First-principles data

cubic LaAlO3 in Pm-3m (+1.5% uniaxial strain along [110]) was studied in HSE06 hybrid DFT, where its theoretical smallest direct gap equals 4.815 eV. When unstrained LaAlO3 (R-3c) is measured, the band gap is 5.6 eV (single crystal, optical measurement).

NaLiSc$_{2}$Se$_{4}$ in P4/mmm was studied in MS2, where its theoretical smallest direct gap equals 0.193 eV.

A 2D sheet of TiSnS$_{4}$ (strained -1% along both in-plane axes) was studied in HSE06 hybrid DFT, where its theoretical smallest direct gap equals 1.588 eV.

Within MS2, Al3AsSb2 in Imm2 is found to have a theoretical smallest direct gap of 1.525 eV.

Within DFT-LDA, B$_{4}$N$_{3}$As in P$\bar{6}$m2 (with the lattice vectors of B$_{4}$N$_{3}$P) is found to have a theoretical smallest direct gap of 0.529 eV.

Within r2SCAN meta-GGA, PbHfO$_{2}$F$_{2}$ in R3m is found to have a theoretical smallest direct gap of 4.025 eV.

Within HSE06@PBE, Cs$_{2}$LiLuCl$_{6}$ in R$\bar{3}$m is found to have a theoretical smallest direct gap of 6.809 eV.

Tl$_{2}$InI$_{3}$ in Cmmm was studied in mBJ, where its theoretical smallest direct gap equals 1.851 eV.

Within DFT (PBEsol), NaCu$_{3}$O$_{2}$ in R$\bar{3}$m is found to have a theoretical smallest direct gap of 1.283 eV.

Within r²SCAN+rVV10, BNT in P4/mmm is found to have a theoretical smallest direct gap of 2.740 eV. Experiment gives Bi0.5Na0.5TiO3 (rhombohedral perovskite, R3c) a band gap of 3.3 eV.

aluminum orthotantalate in Cmmm (+5.4% shear, axes [100] and [001]) was studied in HSE06@PBE, where its theoretical smallest direct gap equals 3.734 eV.

PbSiN2 in R3m was studied in HSE06@PBE, where its theoretical smallest direct gap equals 2.255 eV.

hafnium germanate in Pmn2$_{1}$ (pressurized to 20 GPa) was studied in TPSS, where its theoretical smallest direct gap equals 3.068 eV.

Within r²SCAN0, ZrSiC$_{2}$ in P3m1 is found to have a theoretical smallest direct gap of 2.837 eV.

β-trisilicon tetranitride in P6$_{3}$/m ((10$\bar{1}$0) plane strained biaxially by +2%) was studied in HSE06@PBE, where its theoretical smallest direct gap equals 5.675 eV. As measured, unstrained Si3N4 (Fd-3m) has a band gap of 5.05 eV.

Within rSCAN, Al2GaInO6 in #146 (at 5 GPa) is found to have a theoretical smallest direct gap of 4.265 eV.

Mg$_{2}$GeSiN$_{4}$ in Pc was studied in mBJ, where its theoretical smallest direct gap equals 4.954 eV.

antifluorite Li2S in Fm-3m was studied in PBE+D3, where its theoretical smallest direct gap equals 4.443 eV.

Sr2HfGeO6 in Fm-3m was studied in r²SCAN+rVV10, where its theoretical smallest direct gap equals 5.382 eV.

cubic perovskite caesium lead fluoride ((001) plane strained biaxially by -0.75%) was studied in HSE06@PBE, where its theoretical smallest direct gap equals 3.877 eV.

potassium hydride in Fm$\bar{3}$m was studied in GW (G₀W₀@LDA), where its theoretical smallest direct gap equals 5.894 eV.

AlBNP in P3m1 ((0001) plane strained biaxially by -1%) was studied in HSE06@PBE, where its theoretical smallest direct gap equals 2.154 eV.

Al$_{2}$PAs in P3m1 ((0001) plane strained biaxially by +1%) was studied in DFT-LDA, where its theoretical smallest direct gap equals 2.046 eV.

Within HSE06 hybrid DFT, In$_{2}$GaAlSbAs$_{3}$ in Pmm2 (-1% uniaxial deformation along [010]) is found to have a theoretical smallest direct gap of 0.935 eV.